First-principles data

According to PBEsol+D3, Cu4OSe(110) in P-43m, no. 215 (d_slab = 9.9 Å) (remark: doubtful: it includes the strain energy of another functional's geometry) has a surface energy γ of 0.36 J/m².
According to LDA, neutral interstitial oxygen in trigonal Cs3Sb2Cl9 in P321, no. 150 (28-atom supercell) has a calculated width of the largest electronic gap close to E_F of 1.804 eV and a calculated gap between the highest occupied and lowest unoccupied levels of 1.804 eV. Measurements on undoped Cs3Sb2Cl9 (P321) find an optical gap of 2.86 eV (single crystal, 295 K, UV-vis absorption edge).
According to HSE06, ThNa2F6(10-10) in P-62m, no. 189 (d_slab = 10.4 Å) has a calculated band gap E_g of 8.56 eV.
At the HSE06@PBE level, a neutral Ga-on-Al antisite (site 3 of 3) in GaAl5N6 in R3 (48-atom cell) shows a calculated width of the largest electronic gap close to E_F of 4.838 eV and a calculated gap between the highest occupied and lowest unoccupied levels of 4.838 eV.
At the HSE06 level, CrAgTe2(11-20) in P-3m1, no. 164 (d_slab = 4.2 Å) shows a magnetic moment per atom of 0.75 Bohr magnetons per atom.
According to MACE-MPA-0 (machine-learned potential), a neutral germanium vacancy defect (site 2 of 3) in Ge3Si5 in P3m1, no. 156 (32-site supercell, μ_Si at the Si-rich limit) has a defect formation energy of 2.82 eV.
According to r2SCAN, AlGaInBSb4(010) in Cm, no. 8 (d_slab = 6.4 Å) (remark: doubtful: it includes the strain energy of another functional's geometry) has a surface energy γ of 0.43 J/m².
According to LDA, Ga12In4Te4SbSe11 in P3m1, no. 156 (remark: doubtful: the moment doesn't fit the electron count, so bands are partly filled on this k-mesh) has a largest on-site spin moment of 0.086 μB.
According to r2SCAN, fluorine replacing oxygen (site 1 of 4) in Sn3GeO8 in Pmmm, no. 47 (substituted fraction x = 1/16) has a cell parameter a of 3.160 Å, a b lattice parameter of 6.747 Å, a lattice parameter c of 6.674 Å, a ⟨d⟩ from the doped site to its 3 NNs of 2.159 Å and an atomic volume change ΔΩ/Ω_0 of 3.354 %.
At the PBE level, a neutral gallium vacancy defect in GaIn3P4 in P-4m2, no. 115 (+1.6% biaxial strain in the (001) plane of the ordered structure, 32-atom supercell) shows an average outward displacement of the defect's nearest neighbors of -0.027 Å and a displacement d_max of the most displaced host atom of 0.096 Å.
According to LDA, TaWGeSi3 in P4mm, no. 99 has a near-Fermi-level density of states (DOS, window half-width ≈ 0.4 eV) of 0.239 states/eV per atom.
According to PBE, wurtzite HgTe in P63mc, no. 186 (remark: doubtful: it includes the strain energy of another functional's geometry) has a formation enthalpy of -0.14 eV/atom. Experimentally, HgTe (cubic, F-43m) has a formation enthalpy of -32.2 kJ/mol (298 K).
At the HSE06 level, Cd4SeSTe2 in Pm, no. 6 shows a calculated band gap E_g of 1.03 eV.
At the LDA level, tetragonal MoSrO4(001) (d_slab = 6.1 Å) (remark: doubtful: it includes the strain energy of another functional's geometry) shows a surface energy γ of 0.67 J/m².
At the PBEsol level, a two-dimensional structure of InYSSe2 (remark: doubtful) shows an ionization energy of 6.89 eV.
At the PBE level, CuNiRu(110) in I4mm, no. 107 (d_slab = 5.5 Å) shows a near-Fermi-level density of states (DOS, window half-width ≈ 0.2 eV) of 1.547 states/eV per atom.